First-principles data

According to r2SCAN meta-GGA, GdOF (space group Cmme) has an atomic volume of 12.2 A^3/atom.
At the rev-vdW-DF2 level, B3N (space group #65) shows an atomic volume of 14.9 A^3/atom.
According to PET-MAD-S 1.6 (machine-learned potential), Y3InN2 (space group #194) has an atomic volume of 18.8 A^3/atom.
According to SevenNet-l3i5 (machine-learned potential), GaTaO4 (space group #30) has an atomic volume of 11.0 A^3/atom.
At the vdW-DF3-opt1 level, Hf4Ru5In (space group #123) shows an atomic volume of 16.5 A^3/atom.
At the SCAN level, Mn2C (space group Pnnm) (+1.6% uniaxial strain along [010]) (remark: doubtful) shows an atomic volume of 10.4 A^3/atom.
According to MACE-MPA-0 (machine-learned potential), AgCu6 (space group #166) has an atomic volume of 13.0 A^3/atom.
According to DFT (PBEsol), CdAl4Sb4Se (space group #160) (+2.4% [11-20] uniaxial strain) has an atomic volume of 29.4 A^3/atom.
According to r2SCAN+D3(BJ), ZrTaSnS6 (space group #8) has an atomic volume of 21.9 A^3/atom.
According to DFT-LDA, Sr3AsClBr2 (space group P4/mmm) has an atomic volume of 31.7 A^3/atom.
At the HSE06 hybrid DFT level, Ba2BiBr (space group #166) ((0001) in-plane biaxial strain of -1%) shows an atomic volume of 43.5 A^3/atom.
According to r2SCAN meta-GGA, Ru2RhNi2Co5 (space group #166) has an atomic volume of 12.2 A^3/atom.
At the r2SCAN meta-GGA level, CoSn2 (space group #140) (+3% [100] uniaxial strain) shows an atomic volume of 18.4 A^3/atom. In experiments on unstrained CoSn2 (I4/mcm), the volume is 18.42 Å³/atom (diffraction).
At the MACE-MPA-0 (machine-learned potential) level, CaMg2Hf9P3 (space group #164) shows an atomic volume of 22.8 A^3/atom.
At the PET-OMat-S (machine-learned potential) level, Nb2Mn (space group #164) shows an atomic volume of 15.8 A^3/atom.
According to DFT (PBEsol), Cu2B2S3Se (space group #1) (C2-type order, 50% pairs of dissimilar atoms) has an atomic volume of 14.4 A^3/atom.
According to DFT-LDA, CaAlF6 (space group Fm-3m) has an atomic volume of 15.6 A^3/atom.
According to PET-OMAD-S (machine-learned potential), Nb3Mo2Cu2 (space group #160) (pressure: 1.5 GPa) has an atomic volume of 15.4 A^3/atom.
At the SevenNet-0 (machine-learned potential) level, Ti3VO8 (space group #71) ((100) in-plane biaxial strain of +0.75%) shows an atomic volume of 10.7 A^3/atom.
At the r2SCAN meta-GGA level, LaNiGaSi (space group #63) shows an atomic volume of 18.9 A^3/atom.
According to r2SCAN meta-GGA, AlNbCN (space group #187) has an atomic volume of 10.0 A^3/atom.
According to DFT (PBEsol), Ti8Ge (space group #139) has an atomic volume of 16.1 A^3/atom.
At the r2SCAN meta-GGA level, HfAlGe (space group #63) shows an atomic volume of 17.7 A^3/atom.
According to DFT (PBEsol), LaPtPdIn2 (space group #129) has an atomic volume of 22.0 A^3/atom.